Simulation summary

crystal & space group & system & theory & remark & result & lab value \\
\hline
Pt7Au & Fm-3m & - & PET-OMat-S (machine-learned potential) & - & VRH shear modulus G 44.34 GPa; aggregate Young's modulus Y (VRH) 125.1 GPa; elastic stiffness constant C$_{11}$ 265.3 GPa; elastic stiffness constant C$_{12}$ 218.5 GPa; elastic stiffness constant C$_{44}$ 67.94 GPa; ν$_{VRH}$ 0.411 & - \\
HfCo$_2$Ge$_2$ & I4/mmm, no. 139 & - & PET-OMat-S (machine-learned potential) & - & elastic stiffness constant C$_{44}$ 70.23 GPa; ν$_{VRH}$ 0.324; polycrystalline P-wave velocity 5.006 km/s; polycrystalline shear wave velocity 2.557 km/s; θ$_D$ from elastic constants 349.6 K & - \\
ε1-copper germanide & Pmmn, no. 59 & -1.5% uniaxial strain along [001] & r2SCAN+D3(BJ)-ATM & - & electronic density of states near the Fermi level (within about 0.2 eV) 0.253 states/eV per atom; strain energy 0.827 meV/atom; axial stress under uniaxial loading (tensile positive) -1.684 GPa & - \\
barium hexafluorogermanate & R$\bar{3}$, no. 148 & - & hybrid DFT (HSE06) & - & calculated smallest direct gap 8.830 eV; VRH shear modulus G 7.33 GPa; aggregate Young's modulus Y (VRH) 11.36 GPa; elastic stiffness constant C$_{11}$ 11.76 GPa; elastic stiffness constant C$_{12}$ -8.71 GPa; elastic stiffness constant C$_{13}$ 1.51 GPa & - \\
AgNi$_7$ & Fm$\bar{3}$m, no. 225 & - & PBEsol+SOC & - & calculated band gap 0.00 eV & - \\
Ba3Sr5Ge16 & Pm & - & vdW-DF-C09 & - & hole conductivity effective mass (directional harmonic mean) 0.316 m0 & - \\
Ga$_2$In$_2$N$_3$As & Cm, no. 8 & - & PET-OMat-S (machine-learned potential) & - & E$_{form}$ -0.02 eV/atom & - \\
Sr2Au3Ge & R-3m & -1.5% biaxial strain in the (0001) plane & MACE-MPA-0 (machine-learned potential) & without LO-TO splitting & top zone-centre optical mode 130 cm⁻¹ & - \\
WMo$_2$Se$_6$ & Cm, no. 8 & at 0.5 GPa & r2SCAN+D3(BJ) & - & frequency of the lowest Γ-point optical mode (negative values denote imaginary frequencies) 117.2 cm⁻¹ & - \\
β-HfMo2O8 & C2/c & -1% biaxial strain in the (001) plane & DFT (PBEsol) & - & volume per atom 12.6 Å³ per atom & - \\
Ta4SnC2P & P-6m2 & - & MS-B86bl & - & E$_{form}$ -0.56 eV/atom & - \\
La3SnO & Pm-3m & - & AM05 & - & frequency of the lowest Γ-point optical mode (negative values denote imaginary frequencies) 97.94 cm⁻¹ & - \\
SnPb$_3$S$_4$ & R$\bar{3}$m, no. 166 & at 6 GPa & DFT (PBEsol) & - & volume per atom 23.1 Å³ per atom & - \\
Sm2Rh6BC & Fm-3m & - & DFT (r2SCAN) & doubtful: the cell isn't fully relaxed & E$_{form}$ -0.49 eV/atom & - \\
Ga$_2$SrSe$_2$Te$_2$ & Cccm, no. 66 & - & DFT-LDA & - & E$_{form}$ -0.88 eV/atom & - \\
BaSWO$_6$ & P3, no. 143 & - & DFT (r2SCAN) & - & E$_{form}$ -2.24 eV/atom & - \\
Cu$_2$Ca$_2$AsSb & P$\bar{6}$m2, no. 187 & -2.4% biaxial strain in the (10-10) plane & hybrid DFT (HSE06) & - & volume per atom 21.1 Å³ per atom & - \\
Zn$_2$MgSSe$_2$ & Cmc2$_1$, no. 36 & - & hybrid DFT (HSE06) & - & calculated band gap 3.15 eV & - \\
Mn3RuSn8 & P422 & - & MACE-MPA-0 (machine-learned potential) & - & E$_{form}$ -0.07 eV/atom & - \\
CZTSe & I$\bar{4}$2m, no. 121 & -1.6% uniaxial strain along [110] & PBEsol+U & - & volume per atom 22.4 Å³ per atom & unstrained Cu2ZnSnSe4 (I-42m): volume = 22.93 Å³/atom (diffraction) \\
Sc$_4$BSe$_3$ & Cmmm, no. 65 & - & DFT (PBEsol) & - & frequency of the lowest Γ-point optical mode (negative values denote imaginary frequencies) 112.3 cm⁻¹; electron-phonon coupling constant λ 0.225; 300 K electron mean free path 9.888 nm & - \\
ZrSn2C3 & Imm2 & - & PET-OMat-S (machine-learned potential) & - & volume per atom 16.6 Å³ per atom & - \\
ordered AlAs$_{0.5}$Sb$_{0.5}$ & P$\bar{4}$m2, no. 115 & +1.2% biaxial strain in the (001) plane & PET-OMAD-S (machine-learned potential) & - & frequency of the lowest Γ-point optical mode (negative values denote imaginary frequencies) 80.16 cm⁻¹; mean phonon thermal conductivity κ$_{ph}$ at a temperature of 300 K 36.51 W m⁻¹ K⁻¹; κ$_{lat}$ ⊥ c at room temperature 38.25 W m⁻¹ K⁻¹; lattice thermal conductivity κ$_L$ along c at room temperature 33.02 W m⁻¹ K⁻¹; isotopically pure lattice thermal conductivity κ$_{pure}$ at room temperature, averaged over x, y and z 37.08 W m⁻¹ K⁻¹ & - \\
SrMnGe & P4/nmm & +2% uniaxial strain along [001], other dimensions held & DFT (PBEsol) & without LO-TO splitting & top zone-centre optical mode 279 cm⁻¹ & - \\
Pt$_3$Rh & P4/mmm, no. 123 & - & SCAN+rVV10 & doubtful & ⟨v$_F$⟩ 3.569 10⁵ m/s & - \\
aluminum niobate & P2/c, no. 13 & +2% biaxial strain in the (100) plane & evGW0@r2SCAN & - & calculated smallest direct gap 5.228 eV & - \\
SnMgK$_2$Se$_4$ & I$\bar{4}$, no. 82 & - & DFT-LDA & - & volume per atom 29.2 Å³ per atom & - \\
SnGe2S6 & C2/c & on the lattice of SnGe2Se6 & HSE12 & - & calculated smallest direct gap 3.080 eV & - \\
Al$_3$Ga$_4$P$_3$Sb$_4$ & R3m, no. 160 & - & PET-OMAD-S (machine-learned potential) & without LO-TO splitting & top zone-centre optical mode 416 cm⁻¹ & - \\
Ge$_5$SSe$_2$Te$_2$ & R3m, no. 160 & -1% biaxial strain in the (0001) plane & DFT (r2SCAN) & - & strain energy 1.437 meV/atom; avg. in-plane stress (+ = tension) -0.900 GPa & - \\
LiAuMoSe4 & I-4 & - & DFT-LDA & - & volume per atom 24.4 Å³ per atom & - \\
Cu$_2$S$_3$ & Fdd2, no. 43 & - & rev-vdW-DF2 & doubtful: it includes the strain energy of another functional's geometry & E$_{form}$ -0.19 eV/atom & - \\